First-principles data

B<sub>2</sub>Ba<sub>3</sub>O<sub>12</sub>Ti<sub>3</sub> (space group P-62m), +1.6% equibiaxial strain in (0001)
functional: r²SCAN
average volume per atom: 13.0 Å3/atom
experiment: unstrained B2Ba3O12Ti3 (P-62m): volume = 13.03 Å³/atom (diffraction)

InAl3Sb4 (space group P-4m2)
functional: LDA
average volume per atom: 29.5 Å3/atom

L12 Ni<sub>3</sub>Pd
functional: LAK
average volume per atom: 12.6 Å3/atom

Sr2CP2ClBr (space group Cm)
functional: PBEsol
average volume per atom: 27.2 Å3/atom

Al<sub>3</sub>Nb<sub>2</sub>TaTi<sub>3</sub>W<sub>3</sub> (space group Imm2)
functional: r²SCAN
average volume per atom: 16.4 Å3/atom

CaIn<sub>2</sub>LaNi<sub>4</sub> (space group P-6m2)
functional: HSE06
average volume per atom: 19.8 Å3/atom

LuO<sub>3</sub>Y (space group Pnma), +3% equibiaxial strain in (001)
functional: r²SCAN
average volume per atom: 13.9 Å3/atom

Al<sub>2</sub>InNi<sub>3</sub> (space group P4/mmm)
functional: PET-OMat-S (machine-learned potential)
average volume per atom: 13.2 Å3/atom

Al<sub>5</sub>AsP<sub>4</sub> (space group I-4), under 2 GPa
functional: PBEsol
average volume per atom: 20.5 Å3/atom

Hf4Al (space group I4/m)
functional: HSE06
average volume per atom: 21.3 Å3/atom

zinc-blende AsB, uniaxial strain ∥ [110]: +1.6%
functional: PET-OMat-S (machine-learned potential)
average volume per atom: 14.1 Å3/atom
experiment: unstrained AsB (F-43m): volume = 13.63 Å³/atom (diffraction)

CuMnN (space group P4/nmm), under 12 GPa
functional: CHGNet 0.3.0 (machine-learned potential)
average volume per atom: 9.4 Å3/atom

SeTe<sub>2</sub> (space group P6<sub>3</sub>mc), under 3 GPa
functional: r²SCAN+D3(BJ)
average volume per atom: 28.0 Å3/atom

VF5 (space group P4/n), at 3 GPa
functional: rVV10
average volume per atom: 11.9 Å3/atom
experiment: VF5 (Pnma) at ambient pressure: volume = 14.16 Å³/atom (diffraction)

Ti4Ru (space group R-3m)
functional: rev-vdW-DF2
average volume per atom: 15.8 Å3/atom

Pt<sub>3</sub>S<sub>8</sub>Zr (space group P-3m1)
functional: LDA
remark: doubtful: it relaxed to a cell whose proportions differ from the given one's by over 8%
average volume per atom: 17.9 Å3/atom